First-principles data

Calculations on neutral V$_{\mathrm{Al}}$ in AlBN$_2$ in P3m1, #156 (under -1% of biaxial strain in the (0001) plane, 36-atom cell, from the pure elements) with MACE-MPA-0 (machine-learned potential) yield a defect formation energy of 4.45 eV.

With PBE, we obtain for the (001) surface of orthorhombic LaScO$_3$ (8.6 Å film) a surface energy of 1.11 J/m2.

Calculations on P$_{\mathrm{O}}$ in Ge$_2$N$_2$O in Cm, #8 (1 in 6) with PBE yield a net spin moment of the cell of 1 μB and a largest spin moment on one atom of 0.880 μB.

With PBE+D2, we obtain for a neutral Si vacancy (site 2 of 5) in Si5Ge3 in P1 (32-atom cell, Ge-rich) (remark: doubtful: it includes the strain energy of another functional's geometry) a defect formation energy of 3.04 eV.

As measured, bulk Zr0.5Ti0.5O2 (alloy, Pbcn) has a band gap of 3.65 eV (diffuse reflectance at room temperature). Calculations on the (001) surface of ordered Zr$_{0.5}$Ti$_{0.5}$O$_2$ in I4$_1$/a, #88 (7.8 Å film) with LDA yield a theoretical smallest direct gap of 3.206 eV.

With PBEsol, we obtain for a (001) slab of TiC (about 13 Å thick, with Zr for the outermost Ti) a density of states within about 0.2 eV of the Fermi level of 0.198 states/eV per atom.

With HSE06@PBE, we obtain for the (010) surface of ordered Ga$_{0.5}$Al$_{0.5}$As$_{0.5}$P$_{0.5}$ in Cm, #8 (5.9 Å film) a theoretical smallest direct gap of 1.116 eV.

In experiments on Cu (fcc, Fm-3m), the vacancy formation energy is 1.28 eV. With PBEsol, we obtain for a neutral Cu vacancy in Cu in Fm-3m (27-atom cell, from the pure elements) a defect formation energy of 1.15 eV.

With PBEsol, we obtain for the (11-20) surface of MnBi in P6$_3$/mmc, #194 (8.3 Å film) a density of states within about 0.2 eV of the Fermi level of 0.566 states/eV per atom, a spin polarisation near the Fermi level of -0.75 % and a largest spin moment on one atom of 3.701 μB.

With revPBE+D3(BJ), we obtain for the (11-20) surface of SrCu$_2$Ga in R-3m, #166 (6.4 Å film) a work function of 3.32 eV.

Experiment gives SiO2 (phase not stated) a band gap of 9.0 eV (indirect). With PBE, we obtain for SiO$_2$ in C2, #5 a theoretical widest gap near the Fermi level of 5.585 eV and a theoretical gap between filled and empty levels of 5.585 eV.

Calculations on 2H-BaCoO$_3$ with r²SCAN yield a net moment of 0.20 μB/atom.

With PBEsol, we obtain for Sr2HfZrO6 in Pmna a lattice constant a of 5.778 Å, a lattice constant b of 8.118 Å, a lattice constant c of 5.798 Å, a density of 6.606 g/cm³, a mean distance to the nearest neighbour of 2.158 Å and a mean distance from Zr to its 6 nearest neighbours of 2.086 Å.

With PBEsol, we obtain for the (111) surface of simple cubic Ge in Pm-3m (7.7 Å film) a density of states within about 0.2 eV of the Fermi level of 0.495 states/eV per atom.

With rev-vdW-DF2, we obtain for Hf substituting for Ta (next to 7 Ge and 3 Si) in Ta3Ge5Si in C2 (1 in 9) a density of states within about 0.4 eV of the Fermi level of 0.302 states/eV per atom.

Calculations on Ba$_2$CaHf$_3$O$_9$ in Amm2, #38 with SevenNet-l3i5 (machine-learned potential) yield a volume of 14.5 Å³/atom.

With r²SCAN, we obtain for the (10-10) surface of Fe2P-type Pt$_2$Ge (5.9 Å film) a work function of 5.07 eV.

Calculations on Na3HF2 in C2/m with PBE (remark: doubtful) yield a hole mass (harmonic mean over directions) of 3.106 m_e.

With MACE-MPA-0 (machine-learned potential), we obtain for neutral V$_{\mathrm{Sr}}$ in BaSr$_2$Ti$_3$O$_9$ in P-3m1, #164 (30-atom cell, from the pure elements) a defect formation energy of 8.11 eV.

Calculations on a vanadium-on-titanium substitution in ordered Hf$_{0.5}$Ti$_{0.5}$S$_2$ in P3m1, #156 (1 in 4) with LDA (remark: doubtful: it includes the strain energy of another functional's geometry) yield a substitution energy of 1.76 eV.

With PET-MAD-S 1.6 (machine-learned potential), we obtain for the (0001) surface of beta-Ge3N4 in P63/m (4.7 Å film) a surface energy of 2.32 J/m2.

Calculations on neutral Cu$_{\mathrm{i}}$ in ordered Hf$_{0.5}$Zr$_{0.5}$O$_2$ in Pc, #7 (24-atom cell) with PBEsol yield a theoretical widest gap near the Fermi level of 2.666 eV and a theoretical gap between filled and empty levels of 0.000 eV.

With HSE06, we obtain for TiSiC$_2$ in P6$_3$mc, #186 a theoretical band gap of 1.88 eV.

With PBEsol, we obtain for the (110) surface of Mg3ZnO4 in P4/mmm (10.6 Å film) a surface energy of 0.94 J/m2.